Calculated properties

compound & symmetry & system & functional & remark & calculated Eg [eV] & measured \\
\hline
BBaFO₃Zn & P-6, No. 174 & +3% equibiaxial strain in (11-20), other strain components zero & RS-DDH & - & 6.81 & unstrained BBaFO3Zn (P-6): optical gap 5.56 eV (UV cut-off) \\
ReSeTe₃Ti & P3m1, No. 156 & with the lattice vectors of TiZrSeTe₃ & HSE06 & - & 0.00 & - \\
C (carbon) & Fd-3m, No. 227 & - & HSE06 & - & 5.34 & band gap 5.45 eV (diamond, undoped) \\
HgSc₈ZnZr₂ & I4/mmm, No. 139 & - & WC & - & 0.00 & - \\
BiBr₆MgRb & P312, No. 149 & - & AM05 & doubtful: it relaxed to a cell whose proportions differ from the given one's by over 8% & 3.32 & - \\
AsBe₂Bi₂Ge₂P & P1, No. 1 & - & HSE06 & - & 0.51 & - \\
GePb₃S₂Se₄Sn₂ & Amm2, No. 38 & - & rev-vdW-DF2 & doubtful: the gap is so narrow that the bands may be crossed or inverted & 0.09 & - \\
CsKLuInCl6 & R3 & - & HSE06 & - & 4.39 & - \\
SbScSe₃ & P2₁/m, No. 11 & - & WC & - & 0.62 & - \\
Ba2Zn2SiPb & P-6m2 & - & HSE06 & - & 0.00 & - \\
In₃N₂P & P3m1, No. 156 & +3% uniaxial deformation along [11-20] & HSE06 & - & 0.00 & - \\
fergusonite lutetium niobate & - & +1.6% uniaxial deformation along [100] & DD-r2SCANH & - & 6.12 & - \\
N₂ScZr & P4/mmm, No. 123 & -1.5% uniaxial deformation along [110] & LAK & - & 0.00 & - \\
SeSr₉Te₂ & C2/m, No. 12 & with the lattice vectors of Ba₉Te₂Se & HSE06 & - & 0.00 & - \\
CaCu2SiS4 & I-42m & +1.6% uniaxial strain along [100] & PBEsol & - & 1.71 & - \\
As₂B₄NP & P-4m2, No. 115 & - & PBEsol & - & 0.27 & - \\
C₄Nb₂VW & P3m1, No. 156 & - & LDA & - & 0.00 & - \\
Pt₂SSe & P-4m2, No. 115 & uniaxial ε_[110] = -3%, ε⊥ = 0 & r2SCANh & - & 1.29 & - \\
K4IBrCl2F4 & Amm2 & - & GAM & - & 1.96 & - \\
BeLiO₄V & I-4, No. 82 & (100) plane strained biaxially by +1.5% & MN15-L & - & 4.52 & - \\
Mo₃S₆Te₂W & P3m1, No. 156 & (0001) plane strained biaxially by -1.2% & HSE06 & - & 0.83 & - \\
zinc-blende AlP & F-43m & +2% uniaxial strain along [110], other dimensions held & HSE06 & - & 2.25 & unstrained AlP (zincblende, F-43m): band gap 2.45 eV (298 K, indirect) \\
sulvanite-type copper vanadium telluride & - & - & r2SCAN & - & 0.75 & - \\
AlAs₄Bi₂Ga₅ & P3m1, No. 156 & with the lattice vectors of Ga₅AlAs₄Sb₂ & WC & - & 0.00 & - \\